## Pd2Ni2Zn3 in R-3m, (10-11) surface, 3.5 Å film
HSEsol results
computed band gap: 0.00 eV

## Mg2LaAs2 in P-3m1
LDA results
computed band gap: 0.00 eV

## FeMoO4Cl in P4/nmm
TASK results
remark: not the ground state
computed band gap: 2.05 eV

## HfZr2TiN4 in P4mm, (110) facet, slab thickness = 6.7 Å
HSE06 results
computed band gap: 0.00 eV

## Mg2ZnS2Se in Cmc2_1, (100) facet, slab thickness = 11.9 Å
HISS results
computed band gap: 4.31 eV

## LiSrP in P6_3/mmc, (11-20) facet, slab thickness = 6.5 Å
PBEsol results
computed band gap: 0.48 eV

## Ba4TeSe3S4 in Cm
HSE06+D3 results
computed band gap: 1.75 eV

## TlF, film with its surfaces parallel to the (010) planes, about 9 Å thick, with cesium in place of the outermost thallium
LDA results
computed band gap: 3.30 eV

## Ta2Ge in Pnma, (100) facet, slab thickness = 13.6 Å
HSEsol results
computed band gap: 0.00 eV
measured: bulk Ta2Ge (phase not stated): band gap = 0 eV (a metal, no gap)

## TiWCr2N2 in P4mm, (110) facet, slab thickness = 6.2 Å
r²SCAN+rVV10 results
computed band gap: 0.00 eV

## Ag3Sn in P6_3/mmc, (10-10) facet, slab thickness = 10.3 Å
HSE06 results
computed band gap: 0.00 eV
measured: bulk Ag3Sn (Pmmn): band gap = 0 eV (a metal, no gap)

## V2W in C2/m
r2SCAN results
computed band gap: 0.00 eV

## Rb2Li2ZnCdSe4 in C222
vdW-DF-C09 results
computed band gap: 1.69 eV

## BaCa2Sn in Cmcm
r²SCAN-L results
computed band gap: 0.00 eV

## SrAu2SiSe4 in I222, (010) facet, slab thickness = 15.4 Å
r2SCAN results
computed band gap: 1.57 eV

## SnGeBi2Se5 in Cm, (010) facet, slab thickness = 11.6 Å
HISS+SOC results
computed band gap: 1.15 eV

## Ba2NF in R-3m
HSE03 results
computed band gap: 1.70 eV

## MnP-type FeAs in Pnma
PBEsol+SOC results
remark: not the ground state
computed band gap: 0.00 eV
measured: band gap = 0 eV (metallic, no gap)

## TiWN in I4_1md
PBEsol results
computed band gap: 0.00 eV

## Ti2PtAl3 in P6_3/mmc, (10-10) facet, slab thickness = 13.4 Å
HSE06 results
computed band gap: 0.00 eV

## CaAg2S2 in P-3m1
HSE06 results
computed band gap: 1.84 eV

## Mg2B in P-3m1, (11-20) facet, slab thickness = 9.4 Å
HSE06 results
computed band gap: 0.00 eV

## TaV5Cr2 in I4/mmm
HSE06 results
computed band gap: 0.00 eV

## S in P3_221
evGW0@r²SCAN results
computed band gap: 3.65 eV
measured: S (Fddd): band gap = 2.65 eV (direct)

## Ni4Co8PdPt3 in P3m1
HSE12s results
computed band gap: 0.00 eV

## Na2ZnFeF6 in Amm2
HSE06 results
computed band gap: 2.92 eV

## TaNi4Al5 in P4/mmm
SCAN+rVV10 results
computed band gap: 0.00 eV

## Ca5Ag in P4/mmm, (101) surface, 11.0 Å film
HISS+SOC results
computed band gap: 0.00 eV

## CaPd2NiGa4 in R-3m, (10-10) facet, slab thickness = 6.0 Å
HSE06 results
computed band gap: 0.00 eV

## Ag3Cu2Al3 in R3m, (11-20) surface, 4.2 Å film
BEEF-vdW results
computed band gap: 0.00 eV

## PbSbO2I, (110) film, about 11 Å thick (on the ordered crystal's own axes), with Cl for the outermost I
rMS-RPBEl results
computed band gap: 2.62 eV

## TiCrP in P-62m
LDA (VWN) results
computed band gap: 0.00 eV